Simulation summary

HSE12 gives the (11-20) facet of LiO (dilithium peroxide) (P-6m2) (d_slab = 7.8 Å) a theoretical smallest direct gap of 4.275 eV. Measurements on bulk LiO (P63/mmc) find an optical gap of 3.0 eV (powder, 295 K, UV/Vis diffuse reflectance).
HSE03 gives the Cs2MgI4(100) surface (I4/mmm) (d_slab = 11.6 Å) a theoretical smallest direct gap of 3.645 eV.
HISS gives NaScS2 (R-3m) a theoretical smallest direct gap of 4.295 eV.
HSE06+D3 predicts that α-anhydrous magnesium chloride has a theoretical smallest direct gap of 7.050 eV. As measured, it has a band gap of 9.2 eV.
hybrid DFT (HSE06) gives cubic dimagnesium silicide a theoretical smallest direct gap of 2.572 eV. Experiment gives it a smallest direct gap of 2.1 eV (fluorite, Γ15 to Γ1 transition, from optical spectra).
hybrid DFT (HSE06) gives the (11-20) surface of Cd2Zn2Se3Te (R3m) (10.5 Å film) a theoretical smallest direct gap of 2.097 eV.
DFT-PBEsol gives the (11-20) surface of BaSrZn2SiSn (P3m1) (8.9 Å film) a theoretical smallest direct gap of 0.285 eV.
optPBE-vdW gives NaLiZnSe2 (C2/m) a theoretical smallest direct gap of 1.766 eV.
hybrid DFT (HSE06) predicts that the (110) facet of Li2O (dilithium oxide) (Fm-3m) (d_slab = 4.9 Å) has a theoretical smallest direct gap of 4.541 eV.
DFT (r2SCAN) gives the SrSnS2(100) surface (Pmn21) (d_slab = 8.3 Å) a theoretical smallest direct gap of 1.660 eV.
GLLB-SC predicts that Ga2Te5 (Cmc21) has a theoretical smallest direct gap of 1.428 eV. When Ga2Te5 (I4/m) is measured, the smallest direct gap is 1.36 eV (film, optical absorption corrected for scattering).
HSEsol gives Ba2CaUO6 (P21/c) a theoretical smallest direct gap of 4.223 eV.
HSEsol gives CsCNSe (Pnma) a theoretical smallest direct gap of 4.686 eV.
hybrid DFT (HSE06) predicts that an isolated sheet of Ge2Si10H3 (bromine replacing the outermost hydrogen) has a theoretical smallest direct gap of 1.680 eV.
N12 gives the Cu2CdIn2Se5(010) surface (Cm) (d_slab = 8.3 Å) a theoretical smallest direct gap of 0.684 eV.
GW (G0W0@PBEsol) predicts that an isolated sheet of Mo2STe3 (C2/m) (2-layer) has a theoretical smallest direct gap of 1.501 eV.